DFT results

[SCAN] OsCo (Pm-3m): density of electronic states g(E) within roughly 0.2 eV on either side of the Fermi level = 0.765 states/eV per atom, Fermi-surface average of v_F = 5.845 10⁵ m/s, near-E_F spin polarization = -16.50 %, largest on-site spin moment = 1.715 μB
[PBE] TiVSi2 (Cmmm): lattice parameter a = 3.480 Å, b = 4.270 Å, c-axis length = 7.470 Å, crystallographic density D_x = 4.637 g/cm³, mean nearest-neighbour distance = 2.527 Å
[PBE0@PBE] tungsten dichloride dioxide (Pmc21), -2% uniaxial strain along [100]: calculated lowest direct band-gap energy E_dir = 3.987 eV; vs experiment: unstrained WO2Cl2 (Cc): band gap = 2.8 eV (UV-vis diffuse reflectance)
[PBEsol] AlB2-type titanium diboride: incompressibility = 265 GPa; vs experiment: bulk modulus = 251 GPa (298 K, adiabatic)
[MACE-MPA-0 (machine-learned potential)] Cs3CeBr6 (Fm-3m), at 1.5 GPa: volume = 45.2 A^3/atom
[PBEsol] HfSn3O8 (R-3m): enthalpy of formation = -2.00 eV/atom
[HSE06@PBE] Be2SnSe6O, sheet: VBM depth below vacuum = 6.53 eV
[PBEsol] Pd5Al3 (Pbam), -3% biaxial strain in the (010) plane: largest Pd–ligand distance in the first coordination shell = 3.061 Å, lattice strain perpendicular to the (010) planes = 3.053 %
[LDA] In5SbSe2Te7 (P3m1): volume = 28.5 A^3/atom
[PBE+U] EuMoB2 (Imma): enthalpy of formation = 0.07 eV/atom
[EAM (force field)] ordered W0.5Mo0.5 (Ama2): volume = 16.6 A^3/atom
[SCAN] WAlN2 (Pmm2): density of electronic states g(E) within roughly 0.2 eV on either side of the Fermi level = 0.219 states/eV per atom, Fermi-surface average of v_F = 5.638 10⁵ m/s
[PBEsol] cadmium indium selenide (C2): volume = 28.2 A^3/atom
[PBEsol] Li3Zr2Ir3B (R3m), -2.25% uniaxial strain along [0001]: volume = 13.6 A^3/atom
[r²SCAN+rVV10] W2Ni3Si (P63/mmc), -0.5% uniaxial strain along [0001]: volume = 11.9 A^3/atom
[r²SCAN] WMoSe2Te2 (P3m1) (remark: doubtful: it includes the strain energy of another functional's geometry): enthalpy of formation = -0.42 eV/atom
[PET-OMat-S (machine-learned potential)] RuPdNi2Si2Ge2 (Pm): incompressibility = 152 GPa
[PBE] LaLuGa2O6 (P4/mmm): volume = 11.5 A^3/atom
[LAK] Nb3W4Mo (Cmm2): density of electronic states g(E) within roughly 0.2 eV on either side of the Fermi level = 0.606 states/eV per atom
[rSCAN] TiVFe2 (P4/mmm) (remark: doubtful): total magnetic moment per atom = 0.23 Bohr magnetons per atom
[MACE-MPA-0 (machine-learned potential)] Ta3TiVC5 (I4mm) (remark: without LO-TO splitting): maximum zone-center phonon frequency (no LO-TO splitting) = 694 cm⁻¹
[PBEsol] Fe3Co3Mn2 (Pmmm), on the lattice of Fe3Co3Pt2: density of electronic states g(E) within roughly 0.2 eV on either side of the Fermi level = 1.603 states/eV per atom, near-E_F spin polarization = -10.87 %, largest on-site spin moment = 2.723 μB
[MACE-MPA-0 (machine-learned potential)] WC-type vanadium carbide: volume = 9.4 A^3/atom; vs experiment: VC (Fm-3m): volume = 9.14 Å³/atom (diffraction)
[PBE] La2Mn9Ru5 (I-42m): enthalpy of formation = 0.21 eV/atom